Calculated properties

Crystal; Symmetry; Case; Functional; Remark; Volume [Å³/atom]; experiment
RbLi2As; R3m; -; r2SCAN; -; 27; -
AgTlSnF6; P312; -; SevenNet-l3i5 (machine-learned potential); -; 20; -
AcCuF6; C2/m; at 5 GPa; r2SCAN; -; 12; -
KO; P4_2/mnm; -; r2SCAN; doubtful: two programs disagree under PBEsol; 20; KO (Cmce): volume 19.10 Å³/atom (diffraction)
Li2CdSnS4; I-42m; +1.5% biaxial strain in the (001) plane; r2SCAN; -; 23; unstrained Li2CdSnS4 (Pmn21): volume 22.48 Å³/atom (296 K, diffraction)
Ta6AgAu3; Amm2; -; r2SCAN+SOC; -; 17; -
Ga4N2PAs; R3m; -; r2SCAN+SOC; -; 16; -
NiAgCu3Al2; Cm; -; PBEsol; -; 13; -
ScHfTi4; P-6; -; PET-OMAD-S (machine-learned potential); -; 19; -
TiNbSiC; P-3m1; -; HSE06; -; 13; -
Mg4Au2In; R-3m; -; PBEsol; -; 20; -
HfPt2Ge3; Pm; -; PET-OMat-S (machine-learned potential); doubtful: it relaxed to a cell whose proportions differ from the given one's by over 8%; 20; -
HfRuIrAl; F-43m; +2% uniaxial strain along [111]; PBEsol; -; 15; -
In3Al2P5; I-4m2; -; PET-OMAD-S (machine-learned potential); -; 23; -
Mo; Im-3m; +0.8% biaxial strain in the (110) plane; MEAM (force field); -; 16; unstrained Mo (Im-3m): volume 15.57 Å³/atom (diffraction)
La6InAgZn4; I4/mmm; -2.4% uniaxial strain along [001]; r2SCAN; -; 27; -